Computed values

DFT (PBEsol) run on Fe7Sn in I4/mmm, -1% uniaxial strain along [001] finished: average volume per atom = 12.0 Å³ per atom
DFT (PBEsol) run on indium scandium nitride InScN₂ in P3̄m1, #164, P-3m1 order with 25% unlike pairs finished: average volume per atom = 13.9 Å³ per atom
DFT (PBEsol) run on Pb₂SnSTe₂ in I4/mmm, #139 finished: average volume per atom = 30.5 Å³ per atom
r2SCAN+D3(BJ) run on C₁₇H₁₀FN₃O₂ in P1̄, #2, at 3 GPa finished: average volume per atom = 8.4 Å³ per atom; vs experiment: C17H10FN3O2 (P-1) at ambient pressure: volume 10.26 Å³/atom (293 K, diffraction)
SevenNet-0 (machine-learned potential) run on CePtSi in P63/mmc finished: average volume per atom = 20.7 Å³ per atom
HISS run on lithium silver aluminum selenide LiAgAl₂Se₄ in I4̄, #82 finished: average volume per atom = 23.7 Å³ per atom
r2SCAN meta-GGA run on Mg-Sc-Pd compound Mg₂ScPd₉ in R3̄m, #166, at 16 GPa finished: average volume per atom = 15.5 Å³ per atom
r2SCAN meta-GGA run on cubic LaAlO₃ in Pm3̄m, #221 finished: average volume per atom = 10.8 Å³ per atom; vs experiment: volume 11.11 Å³/atom (diffraction)
MS2 run on francium chromium selenide FrCrSe₂ in R3̄m, #166 finished: average volume per atom = 26.6 Å³ per atom
Stillinger-Weber (force field) run on cadmium zinc selenide Cd₂Zn₅Se₇ in R3m, #160 finished: average volume per atom = 24.1 Å³ per atom
HSE06+D3 run on C₆H₁₈N₈O₆S₂ in P1̄, #2, -3.6% biaxial strain in the (001) plane finished: average volume per atom = 8.7 Å³ per atom; vs experiment: unstrained C6H18N8O6S2 (P-1): volume 9.19 Å³/atom (100 K, diffraction)
r2SCAN+rVV10 run on barium strontium zinc oxide BaSr₂Zn₃O₆ in C2, #5 finished: average volume per atom = 15.5 Å³ per atom
r2SCAN meta-GGA run on vanadium silicide V₅Si₃ in I4/mcm, #140 finished: average volume per atom = 12.8 Å³ per atom; vs experiment: volume 13.21 Å³/atom (diffraction)
DFT (PBEsol) run on L12 Fe3Ga in Pm-3m, +1.5% uniaxial strain along [111] finished: average volume per atom = 11.8 Å³ per atom; vs experiment: unstrained Fe3Ga (Pm-3m): volume 12.45 Å³/atom (diffraction)
PBEsol+U run on lead titanium oxide Pb₂Ti₂O₅ in P4/mmm, #123 finished: average volume per atom = 13.7 Å³ per atom
PET-OMat-S (machine-learned potential) run on hafnium titanium chromium carbide HfTi₃CrC₅ in R3m, #160 finished: average volume per atom = 10.3 Å³ per atom
rev-vdW-DF2 run on AgCN in P6mm, #183 finished: average volume per atom = 17.5 Å³ per atom
PET-OMAD-S+D3(BJ) (machine-learned potential) run on δ-GaSe in P63mc finished: average volume per atom = 22.9 Å³ per atom; vs experiment: volume 24.41 Å³/atom (diffraction)
HSE06 hybrid DFT run on Ti₂PSb in P6₃/mmc, #194, -1% uniaxial strain along [11-20] finished: average volume per atom = 17.5 Å³ per atom
HSE12s run on lanthanum carbide LaC₂ in C2/c, #15 finished: average volume per atom = 17.1 Å³ per atom; vs experiment: LaC2 (I4/mmm): volume 16.95 Å³/atom (diffraction)
PET-MAD-S 1.6 (machine-learned potential) run on indium copper tin antimonide In₂Cu₃SnSb₃ in Cm, #8, -3% uniaxial strain along [010] finished: average volume per atom = 22.2 Å³ per atom
DFT (PBEsol) run on barium tungsten oxide Ba₃W₂O₉ in R3̄m, #166 finished: average volume per atom = 14.0 Å³ per atom; vs experiment: Ba3W2O9 (R-3c): volume 14.77 Å³/atom (diffraction)
OFR2 run on titanium nitride TiN in P6̄m2, #187 finished: average volume per atom = 9.7 Å³ per atom; vs experiment: TiN (Fm-3m): volume 9.51 Å³/atom (diffraction)
DFT (PBEsol) run on Cu3Au-type Mn₃Ge, -0.8% biaxial strain in the (111) plane finished: average volume per atom = 11.5 Å³ per atom